BaTeO3 (P21/m) by r²SCAN+rVV10 → volume 18.3 Å3/atom [experiment: volume = 18.76 Å³/atom (diffraction)]
tetragonal ScTiFe2Co4 (#123) by r2SCAN meta-GGA → max. atomic moment 3.17 μB, volume magnetization μ_0M 1.22 T, modulus of the electron spin polarization P(E_F) 57 %, FM stabilisation energy against the most favourable competing order 245.6 meV per magnetic atom
Ti5Al11 (I-4m2) by r2SCAN meta-GGA → volume 15.7 Å3/atom
K2NiF4-type Ba2ZrO4 by r2SCAN meta-GGA → ρ_calc 6.02 g/cm^3, energy above the lowest-energy combination of other phases -9 meV atom⁻¹, cohesive energy 6.40 eV atom⁻¹
ScMgNi2 (Fm-3m) by r2SCAN meta-GGA → formation enthalpy -0.30 eV atom⁻¹
orthorhombic HfTi2N3Br3 (#59) by r²SCAN+D3 → volume 19.2 Å3/atom
tetragonal CsAuO (#139) by r²SCAN+rVV10 → ρ_calc 7.35 g/cm^3, energy above the lowest-energy combination of other phases -60 meV atom⁻¹, cohesive energy 3.43 eV atom⁻¹ [experiment: CsAuO (tetragonal, KAgO type, I-4): density = 7.26 g/cm³ (directly measured density)]
YCuPb (P63mc) by r2SCAN meta-GGA → ρ_calc 8.89 g/cm^3, energy above the lowest-energy combination of other phases 21 meV atom⁻¹, cohesive energy 4.12 eV atom⁻¹, density of states at the Fermi energy 0.12 per eV per atom
zavaritskite (BiOF) (#129) by DD-r²SCANH with spin-orbit coupling → theoretical electronic band gap 4.90 eV [experiment: band gap = 3.64 eV]
triclinic Sr5I2O12 (#1) by GGA-PBE → magnetic moment 0.00 Bohr magnetons per atom
tetragonal AlAcSnBr8 (#82) by optB86b-vdW → ρ_calc 4.64 g/cm^3, energy above the lowest-energy combination of other phases 96 meV atom⁻¹
monoclinic EuSO3 (#11) by r²SCAN+rVV10 → volume 13.6 Å3/atom
PdSe2Br6 (C2/m) by HSEsol → magnetic moment 0.00 Bohr magnetons per atom
tetragonal Mn2NiAuAs2 (#115) by r2SCAN meta-GGA → ρ_calc 8.30 g/cm^3, cohesive energy 3.67 eV atom⁻¹, density of states at the Fermi energy 0.173 per eV per atom
tetragonal Cu2MnSnTe4 (#121) by r2SCAN meta-GGA → theoretical minimum direct band gap 0.09 eV
trigonal Pb2S (#164) by r²SCAN+rVV10 → volume 27.0 Å3/atom
tetragonal YMg3NiSi2 (#129) by GGA-PBE → volume 18.8 Å3/atom
monoclinic CuInGaO4 (#10) by r2SCAN meta-GGA → magnetic moment 0.00 Bohr magnetons per atom
cubic Cs3SbBr6 (#225) by r²SCAN+rVV10 → volume 45.1 Å3/atom
orthorhombic K2AuSb (#63) by r²SCAN+rVV10 → ρ_calc 5.02 g/cm^3, cohesive energy 2.70 eV atom⁻¹
hexagonal LiEuAs (#194) by r²SCAN+rVV10 → max. atomic moment 6.86 μB, volume magnetization μ_0M 1.25 T, modulus of the electron spin polarization P(E_F) 100 %, FM stabilisation energy against the most favourable competing order 16 meV per magnetic atom
KAuSe (Cmcm) by r2SCAN meta-GGA → formation enthalpy -0.85 eV atom⁻¹
orthorhombic GdHO (#62) by GGA-PBE → max. atomic moment 6.78 μB, volume magnetization μ_0M 0.00 T, FM stabilisation energy against the most favourable competing order -8 meV per magnetic atom
tetragonal CsHgPb (#82) by r2SCAN meta-GGA → magnetic moment 0.00 Bohr magnetons per atom
tetragonal CrVO5 (#85) by constrained RPA (on PBEsol's bands without spin) → on-site Coulomb repulsion U in the frontier d bands from constrained RPA 2.0 eV, frontier d-band interaction-to-bandwidth ratio U/W (cRPA) 1.86, energy cost of moving an electron between two ions divided by the hopping broadening of its orbitals 2.04
tetragonal BeCN2 (#119) by DD-r²SCANH → theoretical electronic band gap 6.27 eV
rhombohedral Ti7Fe9Al2 (#166) by r2SCAN meta-GGA → volume 13.7 Å3/atom
tetragonal Rb3ZnH5 (#140) by r2SCAN meta-GGA → theoretical electronic band gap 3.73 eV
tetragonal Tl2CdF4 (#139) by HSE06 hybrid DFT → formation enthalpy -1.99 eV atom⁻¹
rhombohedral Li2OsVO6 (#146) by r²SCAN+U → magnetic moment 0.00 Bohr magnetons per atom
cubic K2MgHgCl6 (#225) by HSE06 hybrid DFT → theoretical electronic band gap 3.18 eV
hexagonal LiTaSe2 (#187) by r2SCAN meta-GGA → theoretical electronic band gap 0.00 eV